First-principles data

crystal, symmetry, system, theory, remark, calculated Eg [eV], experimental value
tetragonal RhPtAl₂, "P4/mmm, No. 123", -, GGA-PBEsol, -, 0.0, -
tetragonal Sc₂GaAlN₄, "I-4, No. 82", "+3% uniaxial strain along [110], other dimensions held", evGW0@r²SCAN, -, 4.1, -
Na4ZnP2, R-3m, on the lattice of Na4ZnAs2, HSE, -, 1.4, -
rhombohedral KHI₂, "R-3m, No. 166", -, HISS, -, 5.1, -
hexagonal ZnPbSi₄N₂, "P-6m2, No. 187", on the lattice of ZnPbGe4N2, optB88-vdW, -, 0.0, -
cubic MoMnAs, "P-43m, No. 215", -0.75% uniaxial strain along [110], GGA-PBEsol, -, 0.0, -
rhombohedral NaNdSe₂, "R-3m, No. 166", -, GGA-PBEsol, doubtful, 0.2, -
monoclinic Y₃ScGeBiS₂, "Pm, No. 6", -, optB88-vdW, -, 0.0, -
monoclinic TiV₃O₈, "Pm, No. 6", -, HSEsol, -, 2.0, -
trigonal Ta₃Mo₂CN₄, "P3m1, No. 156", -, BEEF-vdW, -, 0.0, -
orthorhombic Mg₃STe₂, "Imm2, No. 44", -, HSE, -, 2.8, -
tetragonal CsCuBr₂I, "I4/mmm, No. 139", -, B1WC, doubtful, 0.8, -
monoclinic ordered Cd₀.₅Hg₀.₅S, "Cm, No. 8", -, B3LYP, -, 1.4, -
tetragonal ordered InSb₀.₂As₀.₈, "I4/mmm, No. 139", -, r²SCAN, -, 0.0, -
CuBS2, I-42d, +3.38% shear strain between [110] and [001], HSE, -, 2.7, "CuBS2 (I-42d): optical gap = 3.61 eV (at an unstated temperature, by diffuse reflectance, on a powder)"
rhombohedral silver aluminum sulfide, "R3m, No. 160", -, HSE, -, 2.7, "AgAlS2 (chalcopyrite, I-42d): band gap = 3.13 eV"